Computed values

LDA gives YAl3O6 in C2/m, no. 12 ((001)-plane biaxial strain: -2.4%) a calculated VBM–CBM gap of 4.78 eV.
GGA-PBE predicts that BNbO4 in I41/amd, no. 141 (shear strain of +4.5% between the [110] and [001] directions) has a hole eff. mass (directional harmonic avg.) of 1.898 mₑ, a strain energy Es of 8.310 meV per atom and a shear stress σs of 6.503 GPa.
GFN1-xTB (tight binding) predicts that cubic Si3N4 (at a pressure of 4 GPa) has an enthalpy difference with respect to the I-43d structure of -72.05 meV per atom.
PET-OMat-S (machine-learned potential) gives WTiV2O8 in C2/m (+3% uniaxial strain along [100]) a mean atomic volume of 11.2 A^3/atom.
GGA-PBE predicts that PbFCl in P63/mmc (+0.5% uniaxial strain along [0001]) has an avg. transverse strain εT of -0.083 %.
PBE+D3(BJ) gives WMoS2Se2 in P3m1, no. 156 (shear strain of +3.6% between the [11-20] and [0001] directions) an average nearest-neighbour interatomic distance of 2.455 Å, a shortest bond length from W to its first coordination sphere of 2.410 Å and a longest W–X distance (X = first-shell neighbor) of 2.532 Å.
Experimentally, CeO2 (Fm-3m) has a volume of 13.19 Å³/atom (295 K, diffraction). GGA-PBE predicts that ceria (CeO2) has a mean atomic volume of 13.6 A^3/atom.
As measured, NbO2 (P42/mnm) has a formation enthalpy of -797 kJ/mol (rutile type). revTPSS predicts that rutile NbO2 in P42/mnm (remark: doubtful: it includes the strain energy of another functional's geometry) has a ΔEf of -2.49 eV atom⁻¹.
LDA predicts that TaMo3S8 in P-6m2, no. 187 has a density of states within about 0.4 eV of the Fermi energy of 0.174 states/eV per atom.
SevenNet-0 (machine-learned potential) gives Mg2Cu3O5 in R3m, no. 160 a second-order elastic constant C44 of 16.88 GPa, a polycrystalline Poisson's ratio ν (Hill average) of 0.409, a polycrystalline longitudinal sound velocity of 5.698 km/s, a speed of sound (shear waves, polycrystal) of 2.240 km/s and a Debye temperature ΘD from the average sound velocity of 331.1 K.
GGA-PBE gives CaLuScTe2Se2 in P2/m, no. 10 a hole eff. mass (directional harmonic avg.) of 0.266 mₑ.
PET-OMAD-S (machine-learned potential) gives LiTaO3 in Cmcm, no. 63 ((100)-plane biaxial strain: -3%, cell clamped out of plane) a softest optical mode frequency at q = 0 (negative if unstable) of 66.88 1/cm.